With SCAN, we obtain for Mg5In (P-62m) (remark: doubtful) a D(E) averaged from about 0.2 eV below to about 0.2 eV above EF of 0.433 states/eV per atom.

With LDA, we obtain for tetragonal CuS (P42/mmc, No. 131) (uniaxial [110] strain of +0.5%) a D(E) averaged from about 0.2 eV below to about 0.2 eV above EF of 0.359 states/eV per atom, an average Fermi velocity of 6.700 10⁵ m/s, a total energy per atom referenced to zero strain of -0.043 meV atom⁻¹ and a uniaxial normal stress (compression negative) of -0.144 GPa.

Calculations on tetragonal HfNi2Si2 (I4/mmm, No. 139) ((100) in-plane biaxial strain of +2%) with PBEsol yield a D(E) averaged from about 0.2 eV below to about 0.2 eV above EF of 0.549 states/eV per atom, a total energy per atom referenced to zero strain of 8.856 meV atom⁻¹ and a mean biaxial stress (tension positive) of 5.243 GPa.

With LDA, we obtain for orthorhombic B4N3As (Pmm2, No. 25) (lattice fixed to that of B4N3P) a D(E) averaged from about 0.2 eV below to about 0.2 eV above EF of 0.047 states/eV per atom.

With PBEsol, we obtain for tetragonal InNaO (P4/mmm, No. 123) ((001) in-plane biaxial strain of +1%) a D(E) averaged from about 0.2 eV below to about 0.2 eV above EF of 0.223 states/eV per atom, a total energy per atom referenced to zero strain of 0.709 meV atom⁻¹ and a mean biaxial stress (tension positive) of 0.879 GPa.

With LDA, we obtain for orthorhombic Ga4N3As (Pmm2, No. 25) (under +0.75% shear between [010] and [100]) a D(E) averaged from about 0.2 eV below to about 0.2 eV above EF of 0.088 states/eV per atom.

Calculations on monoclinic Ti2WNiSi4 (Pm, No. 6) (+2.4% biaxial strain in (001), no Poisson relaxation) with PBE yield a D(E) averaged from about 0.2 eV below to about 0.2 eV above EF of 0.524 states/eV per atom.

With PBEsol, we obtain for ZrTa4C5 (R-3m) (-3% biaxial strain in the (0001) plane) a D(E) averaged from about 0.2 eV below to about 0.2 eV above EF of 0.277 states/eV per atom.

Calculations on PtCoB2 (I-4m2) (+1.5% biaxial strain in the (001) plane, other dimensions held) with PBE yield a D(E) averaged from about 0.2 eV below to about 0.2 eV above EF of 0.280 states/eV per atom, a total energy per atom referenced to zero strain of 6.861 meV atom⁻¹ and a mean biaxial stress (tension positive) of 7.803 GPa.

With PBEsol, we obtain for hexagonal CoPd (P-6m2, No. 187) (uniaxial [11-20] strain of -2.4%) a D(E) averaged from about 0.2 eV below to about 0.2 eV above EF of 1.019 states/eV per atom, an average Fermi velocity of 3.345 10⁵ m/s, a spin polarisation in the vicinity of the Fermi level of -72.91 %, a highest spin moment of any atom of 1.900 Bohr magnetons, a total energy per atom referenced to zero strain of 6.330 meV atom⁻¹ and a uniaxial normal stress (compression negative) of -6.723 GPa. As measured, unstrained Co0.5Pd0.5 (alloy, Fm-3m) has an ordered moment of 1.97 μB (for Co, magnetic diffuse neutron scattering).

Calculations on gamma-TiCu (uniaxial [100] strain of +1.6%) with PBE yield a D(E) averaged from about 0.2 eV below to about 0.2 eV above EF of 0.626 states/eV per atom, an average Fermi velocity of 3.731 10⁵ m/s, a total energy per atom referenced to zero strain of 0.989 meV atom⁻¹ and a uniaxial normal stress (compression negative) of 1.654 GPa.

Calculations on trigonal PbGe2C (P3m1, No. 156) with rev-vdW-DF2 yield a D(E) averaged from about 0.2 eV below to about 0.2 eV above EF of 0.494 states/eV per atom and an average Fermi velocity of 6.726 10⁵ m/s.

Calculations on rhombohedral SnCdSeTe (R3m, No. 160) (lattice fixed to that of SnGeSeTe) with LDA yield a D(E) averaged from about 0.2 eV below to about 0.2 eV above EF of 0.154 states/eV per atom and an average Fermi velocity of 4.889 10⁵ m/s.

With PBE, we obtain for B2 FeAl a D(E) averaged from about 0.2 eV below to about 0.2 eV above EF of 1.107 states/eV per atom, an average Fermi velocity of 3.008 10⁵ m/s, a spin polarisation in the vicinity of the Fermi level of -79.19 % and a highest spin moment of any atom of 0.793 Bohr magnetons. In experiments on it, the ordered moment is 0 μB (for Fe).

Calculations on Ni5Al3 (Cmmm) (-1% biaxial strain in the (001) plane) with PBEsol (remark: doubtful: the k-mesh, or the interpolation on it, may be too coarse) yield a D(E) averaged from about 0.2 eV below to about 0.2 eV above EF of 0.479 states/eV per atom.

With PBEsol, we obtain for cubic NbRu2 (Fd-3m, No. 227) a D(E) averaged from about 0.2 eV below to about 0.2 eV above EF of 1.193 states/eV per atom.

With rev-vdW-DF2, we obtain for Mn3Ni3AsP2 (P-6) (+2.4% biaxial strain in the (0001) plane) a D(E) averaged from about 0.2 eV below to about 0.2 eV above EF of 0.704 states/eV per atom, a spin polarisation in the vicinity of the Fermi level of -66.23 % and a highest spin moment of any atom of 2.316 Bohr magnetons.

With PBEsol, we obtain for trigonal YbMn2Sb2 (P-3m1, No. 164) ((0001) in-plane biaxial strain of -1%) (remark: doubtful) a D(E) averaged from about 0.2 eV below to about 0.2 eV above EF of 0.341 states/eV per atom.

With LDA, we obtain for 1T-IrTe2 a D(E) averaged from about 0.2 eV below to about 0.2 eV above EF of 0.587 states/eV per atom and an average Fermi velocity of 5.877 10⁵ m/s.

Calculations on orthorhombic HfTa2ZrSi4 (Pmm2, No. 25) ((001) in-plane biaxial strain of +2%) with WC yield a D(E) averaged from about 0.2 eV below to about 0.2 eV above EF of 0.442 states/eV per atom.

Calculations on SnS (P63/mmc) with LDA yield a D(E) averaged from about 0.2 eV below to about 0.2 eV above EF of 0.197 states/eV per atom, an average Fermi velocity of 6.667 10⁵ m/s and a relative energy E_rel (reference: Cmcm structure) of 98.40 meV atom⁻¹.

Calculations on Ni2AsSb (P-6m2) (at 4 GPa) with PBEsol+SOC yield a D(E) averaged from about 0.2 eV below to about 0.2 eV above EF of 0.493 states/eV per atom and an average Fermi velocity of 5.863 10⁵ m/s.

With PBE+SOC, we obtain for Pd (Fm-3m) a D(E) averaged from about 0.2 eV below to about 0.2 eV above EF of 2.170 states/eV per atom and an average Fermi velocity of 2.714 10⁵ m/s.

With AM05+SOC, we obtain for NaCl-type LuS ((110) in-plane biaxial strain of -2%) (remark: doubtful: the k-mesh, or the interpolation on it, may be too coarse) a D(E) averaged from about 0.2 eV below to about 0.2 eV above EF of 0.382 states/eV per atom and an average Fermi velocity of 9.688 10⁵ m/s.

Calculations on orthorhombic TaNbAsP (Imm2, No. 44) with PBEsol yield a D(E) averaged from about 0.2 eV below to about 0.2 eV above EF of 0.152 states/eV per atom and an average Fermi velocity of 3.376 10⁵ m/s.

Calculations on tetragonal IrCu2Al6 (I4/mmm, No. 139) (at 3 GPa) with PW91 yield a D(E) averaged from about 0.2 eV below to about 0.2 eV above EF of 0.339 states/eV per atom.

Calculations on MoAsI (P-6m2) with r2SCAN yield a D(E) averaged from about 0.2 eV below to about 0.2 eV above EF of 1.007 states/eV per atom.

Calculations on ZrTiSe4 (I-4m2) with PBEsol yield a D(E) averaged from about 0.2 eV below to about 0.2 eV above EF of 0.261 states/eV per atom.

With r2SCAN, we obtain for cubic Cd3In (Pm-3m, No. 221) a D(E) averaged from about 0.2 eV below to about 0.2 eV above EF of 0.315 states/eV per atom, an average Fermi velocity of 14.24 10⁵ m/s, an elastic stiffness constant C11 of 80.60 GPa, an elastic stiffness constant C12 of 35.22 GPa and an elastic stiffness constant C44 of -1.41 GPa.

Calculations on hexagonal Pd2Ge (P63/mmc, No. 194) with r2SCAN (remark: doubtful: the k-mesh, or the interpolation on it, may be too coarse) yield a D(E) averaged from about 0.2 eV below to about 0.2 eV above EF of 0.467 states/eV per atom.

Calculations on B2 ScRu (Pm-3m) (-3.6% uniaxial strain along [001], other dimensions held) with WC yield a D(E) averaged from about 0.2 eV below to about 0.2 eV above EF of 0.907 states/eV per atom and an average Fermi velocity of 5.172 10⁵ m/s.

With PBE, we obtain for monoclinic PdNiGe2 (P21/m, No. 11) ((001) in-plane biaxial strain of -1%) a D(E) averaged from about 0.2 eV below to about 0.2 eV above EF of 0.377 states/eV per atom, a total energy per atom referenced to zero strain of 1.710 meV atom⁻¹ and a mean biaxial stress (tension positive) of -1.703 GPa.